We ran DFT-LDA on tetragonal LiS₂Y (I4₁/amd, No. 141) (ε_biax = -1.6% in the (001) plane) and found that its strain energy per atom is 6.479 meV atom⁻¹ and its average in-plane normal stress (+ tensile, − compressive) is -3.405 GPa. We ran sX-LDA on stannite Cu2CdSiTe4 (I-42m) and found that its average volume per atom is 28 A^3/atom. When Ga5N2P3 (Imm2) is calculated with r2SCAN meta-GGA, the calculated band gap E_g is 0.4 eV. When orthorhombic Ga₃Pd (Cmcm, No. 63) is calculated with PET-OMat-S (machine-learned potential), the heat of formation is -0.3 eV per atom. When NaLaTe2 (R-3m) is calculated with optB88-vdW, the average volume per atom is 34 A^3/atom. We ran OFR2 on tetragonal Li₃Zn (I4/mmm, No. 139) and found that its N(E) within ~0.2 eV of E_F is 0.389 states/eV per atom and its ⟨v_F⟩ is 8.323 10⁵ m/s. When monoclinic CO₂ (C2, No. 5) is calculated with MACE-MPA-0 (machine-learned potential), the average volume per atom is 10 A^3/atom. Experiment gives CO2 (Pa-3) a volume of 14.82 Å³/atom (150 K, diffraction). We ran TPSS on rhombohedral Ba₂CuHg (R3m, No. 160) (remark: doubtful: it includes the strain energy of another functional's geometry) and found that its heat of formation is -0.2 eV per atom.